DFT results

r2SCAN run on FeMoV4 [P4/mmm, no. 123] finished: universal anisotropy index = 1.1
r2SCAN run on Bi2Mn2Ca [P-3m1, no. 164] finished: Neel temperature = 101 K, mean field temperature = 417 K, magnon bandwidth = 33 meV; vs measured: Néel temperature = 150 K (by magnetic susceptibility and heat capacity, on a single crystal)
HSE06+SOC run on PtSiSb [Pbca] finished: undoped Seebeck coefficient (a, 300 K) = 68 μV/K
r2SCAN run on Zn2Pt2ScCa [P-3m1, no. 164] finished: daylight through a 10 nm film = 34 %